Calculations on K2GeSeTe (P21/m) with HSE06 yield a theoretical bandgap of 1.35 eV.
With HSE12+SOC, we obtain for La2PdIrAl4 (Amm2, #38) a near-Fermi-level density of states (DOS, window half-width ≈ 0.2 eV) of 0.462 states/eV per atom.
Calculations on MoWB (Cmcm, #63) with PBEsol yield a near-Fermi-level density of states (DOS, window half-width ≈ 0.2 eV) of 0.421 states/eV per atom, a G_VRH of 184.2 GPa, an isotropic Young's modulus in the Voigt–Reuss–Hill (VRH) scheme of 464.7 GPa, a direction-averaged resistivity scaling figure of merit (ρ0λ) of 10.21 10⁻¹⁶ Ω m², a νH of 0.261 and a longitudinal wave velocity of the polycrystalline aggregate of 6.535 km s⁻¹.
Calculations on LiIrAs2O6 (R3, #146) with r²SCAN yield an average electron effective mass of 1.03 mₑ.
Calculations on ZrHfGe2Sb2 (P4mm, #99) with r²SCAN yield a cell volume per atom of 20.9 Å^3/atom.
Calculations on Ba3CaTe4 (P4/mmm) with r²SCAN+D3(BJ) yield a hole effective mass (harmonic mean over directions) of 0.428 mₑ.
Calculations on SrCaI3Br (C2/m, #12) with MACE-MPA-0+D3(BJ) (machine-learned potential) yield a B0 of 14 GPa.
Calculations on V2CGa (R-3m, #166) with r²SCAN yield a near-Fermi-level density of states (DOS, window half-width ≈ 0.2 eV) of 0.606 states/eV per atom, a ⟨vF⟩ of 3.266 10⁵ m/s, an unscreened plasma energy averaged over polarisation directions of 4.104 eV, an ab-plane unscreened plasma frequency of 4.062 eV, a free-carrier plasma energy in the c direction of 4.187 eV and a direction-averaged resistivity scaling figure of merit (ρ0λ) of 11.66 10⁻¹⁶ Ω m².
Calculations on B2 ruthenium monoaluminide (-1.5% biaxial strain in the (110) plane) with PBEsol+DMFT yield a largest long-lived d-shell local moment in the paramagnetic state of 0.126 Bohr magnetons, a maximum equal-time d-shell moment of 1.399 Bohr magnetons and a quasi-particle mass in units of the bare band mass of 1.196.
Calculations on ScV2N2 (Immm, #71) with HSE06 (remark: doubtful: it includes the strain energy of another functional's geometry) yield a formation energy per atom of -1.34 eV atom⁻¹.
With MS-B86bl, we obtain for TeO3 (R-3c) (-3% biaxial strain in the (11-20) plane) a theoretical minimum direct band gap of 1.831 eV.
Calculations on Zr2Co2Ag (Immm, #71) (-0.75% biaxial strain in the (001) plane) with r²SCAN yield a longest Ag bond length in the first coordination shell of 2.611 Å and a relative change in the (001) interplanar spacing of 0.762 %.
Calculations on MgCd3HgSeTe4 (Cm, #8) with PET-OMAD-S (machine-learned potential) yield a B0 of 40 GPa.
Calculations on Ba2SiGeO6 (Fm-3m, #225) with MS0 (remark: doubtful) yield a hole effective mass (harmonic mean over directions) of 1.025 mₑ.
Calculations on NaCl-type baria with r²SCAN (remark: without LO-TO splitting) yield a top zone-centre optical mode of 105 cm^-1. Measurements on BaO (Fm-3m) find a highest zone-centre phonon of 146 cm⁻¹ (infrared TO mode).
With MACE-MPA-0 (machine-learned potential), we obtain for Ni8N (Fm-3m) (remark: without LO-TO splitting) a top zone-centre optical mode of 574 cm^-1.
With PBEsol, we obtain for Ag2Zn2AlGaSe6 (P1, #1) a formation energy per atom of -0.53 eV atom⁻¹.
Calculations on Ca3CuSn2 (P4/mmm) with HSE06 (remark: without LO-TO splitting) yield a top zone-centre optical mode of 182 cm^-1.
With r²SCAN+D3(BJ), we obtain for 3R-tungsten(IV) sulfide (R3m, #160) (at 1 GPa) a cell volume per atom of 17.6 Å^3/atom. In the lab, WS2 (R3m) at ambient pressure shows a volume of 17.74 Å³/atom (diffraction).
With rMS-RPBEl, we obtain for lutetium orthoniobate (Cmc2_1, #36) a hole effective mass (harmonic mean over directions) of 1.989 mₑ.
With MACE-MPA-0+D3(BJ) (machine-learned potential), we obtain for AgAuInAlS2Se2 (C2, #5) a cell volume per atom of 23.8 Å^3/atom.
With PET-OMAD-S+D3(BJ) (machine-learned potential), we obtain for BeHg2Zn2Se5 (I-4m2, #119) (+1.2% uniaxial strain along [100]) a cell volume per atom of 22.8 Å^3/atom.
With HSE06, we obtain for BSi2As (I-42d, #122) (+0.5% biaxial strain in the (100) plane) (remark: without LO-TO splitting) a top zone-centre optical mode of 764 cm^-1.
With HISS, we obtain for Al3BN2As2 (P3m1, #156) (on the lattice of Al3BN2P2) a theoretical bandgap of 0.00 eV.